First-principles data

MgGa$_2$GeN$_4$ [I-42m, tetragonal] by LAK → computed bandgap 3.06 eV
Sc$_4$BiSe$_3$ [Pmmm, orthorhombic], +2.4% uniaxial strain along [010] by HSE06 → computed bandgap 0.00 eV
Ir$_2$CoPdSi$_2$ [P3m1, trigonal], -3% biaxial strain in the (0001) plane by HSEsol → computed bandgap 0.00 eV
Nb2MoAl [Fm-3m] by SOGGA11 → computed bandgap 0.00 eV
ordered SnSe$_{0.5}$Te$_{0.5}$, nanosheet, -2.4% biaxial strain in its plane by HSE06 → computed bandgap 0.44 eV
C$_4$H$_9$NO$_4$Te [Pc, monoclinic] by r2SCAN+D3(BJ) → computed bandgap 3.63 eV
LaAuSb [P6$_3$/mmc, hexagonal] by HSE06 → computed bandgap 0.00 eV
Ge$_3$Bi$_2$Te$_6$ [R3m, rhombohedral], at 6 GPa by HSE06 → computed bandgap 0.00 eV [measured: Ge3Bi2Te6 (R-3m) at ambient pressure: band gap = 0.24 eV (0 K, intrinsic conductivity against temperature)]